{"compound": "Ga4 In1 P5", "space_group": "Imm2", "method": "PET-OMat-S (machine-learned potential)", "remark": "without LO-TO splitting", "highest-frequency Γ mode without LO–TO splitting [cm-1]": 366}
{"compound": "Mg1 Te2 Zn1", "space_group": "P-4m2", "method": "DFT (PBEsol)", "lowest zone-center optical phonon frequency (negative if imaginary) [cm-1]": 39.35, "direction-averaged optical dielectric constant": 7.131, "isotropically averaged refractive index n(λ → ∞)": 2.670, "double refraction (ne − no)": -0.054}
{"compound": "Ga5 P4 Sb1", "space_group": "Imm2", "method": "DFT (r2SCAN)", "a [angstrom]": 3.949, "lattice constant b [angstrom]": 19.76, "length of lattice vector c [angstrom]": 5.575, "mass density [g/cm^3]": 4.537, "⟨dNN⟩ [angstrom]": 2.385}
{"compound": "Ta2Al", "space_group": "I4/mmm", "method": "r2SCAN+SOC", "DOS near EF (about ±0.2 eV) [states/eV per atom]": 0.892, "average Fermi velocity [10⁵ m/s]": 3.071}
{"compound": "α-CF₄", "system": "at 2 GPa", "method": "DFT (LDA)", "remark": "doubtful: the pseudopotential, basis or grid may have caused an error", "V/N [Å³ per atom]": 10, "measured": "CF4 (C2/c) at ambient pressure: volume 13.28 Å³/atom (diffraction)"}
{"compound": "Mg1 Rh1 Zr2", "space_group": "P4mm", "system": "at 6 GPa", "method": "DFT (PBEsol)", "lowest zone-center optical phonon frequency (negative if imaginary) [cm-1]": 136.9}
{"compound": "Ga4 S3 Se1", "space_group": "Cm", "method": "DFT (LDA)", "V/N [Å³ per atom]": 21}
{"compound": "hexagonal Pd2Ge", "space_group": "P-62m", "method": "SG4", "DOS near EF (about ±0.2 eV) [states/eV per atom]": 0.241}
{"compound": "Cd1 Hg1 Se1 Te3 Zn2", "space_group": "Cm", "system": "-1% biaxial strain in the (001) plane", "method": "DFT (r2SCAN)", "E(ε) − E(0) [meV per atom]": 1.010, "⟨σ∥⟩ (tension positive) [GPa]": -0.540}
{"compound": "As1 Ga2 P1 S6 Se2", "space_group": "P1", "method": "r2SCAN+D3(BJ)", "remark": "doubtful: it includes the strain energy of another functional's geometry", "E_form [eV/atom]": -0.5}
{"compound": "Rb2PdAsP", "space_group": "P21/m", "system": "+1.2% biaxial strain in the (001) plane", "method": "GLLB-SC", "calculated energy gap [eV]": 2.1}
{"compound": "orthorhombic CsPbBr₃", "system": "+1.6% uniaxial strain along [001]", "method": "vdW-DF3-opt2", "calculated energy gap [eV]": 2.8}
{"compound": "BaAg2", "space_group": "P6/mmm", "method": "DFT (r2SCAN)", "DOS near EF (about ±0.4 eV) [states/eV per atom]": 0.423}
{"compound": "Co1 Fe1 Ni2", "space_group": "P4/mmm", "system": "+2% biaxial strain in the (001) plane", "method": "DFT (LDA)", "magnetic moment per atom [Bohr magnetons per atom]": 1.3}
{"compound": "Ag2 Be1 O4 Si1", "space_group": "I-4", "method": "MACE-MPA-0 (machine-learned potential)", "V/N [Å³ per atom]": 11}
{"compound": "Ti3MoRu2", "space_group": "P4/mmm", "method": "DFT (PBEsol)", "DOS near EF (about ±0.2 eV) [states/eV per atom]": 0.660, "G_VRH [GPa]": 87.64, "VRH-averaged elastic modulus E [GPa]": 231.6, "stiffness matrix element C11 [GPa]": 358.7, "stiffness matrix element C12 [GPa]": 159.9, "stiffness matrix element C13 [GPa]": 134.1}
{"compound": "Ba1 Zn1", "space_group": "Cmcm", "method": "DFT (r2SCAN)", "E_form [eV/atom]": -0.2}
{"compound": "SrCaRu2Ge2", "space_group": "P4mm", "method": "DFT (r2SCAN)", "DOS near EF (about ±0.2 eV) [states/eV per atom]": 0.323, "polarization-averaged intraband plasma energy [eV]": 1.725, "unscreened plasma energy in the basal plane [eV]": 2.023, "intraband plasma frequency ωp (E ∥ c) [eV]": 0.859, "bulk resistivity × MFP, directional mean [10⁻¹⁶ Ω m²]": 51.19, "ρλ figure of merit for basal-plane transport [10⁻¹⁶ Ω m²]": 38.37}
{"compound": "Al1 Ba1 Ga1 Pd1", "space_group": "R3m", "method": "DFT (PBEsol)", "remark": "without LO-TO splitting", "highest-frequency Γ mode without LO–TO splitting [cm-1]": 256}
{"compound": "Cd2 Cu1 P2 Pd1", "space_group": "P-6m2", "method": "DFT (PBEsol)", "E_form [eV/atom]": 0.0}
{"compound": "O2 Pb1", "space_group": "Pnnm", "system": "at 1.5 GPa", "method": "DFT (r2SCAN)", "lowest zone-center optical phonon frequency (negative if imaginary) [cm-1]": 35.62}
{"compound": "perovskite Ti₃AlC", "system": "+0.75% uniaxial strain along [110]", "method": "r2SCAN-L", "DOS near EF (about ±0.2 eV) [states/eV per atom]": 0.604, "E(ε) − E(0) [meV per atom]": 0.531, "axial stress under uniaxial loading (tensile positive) [GPa]": 1.775}
{"compound": "As1 B2 K6 P3", "space_group": "P1", "method": "DFT (r2SCAN)", "V/N [Å³ per atom]": 30}
{"compound": "Ag2 Au3 Cu1", "space_group": "C2/m", "method": "EAM (force field)", "V/N [Å³ per atom]": 16}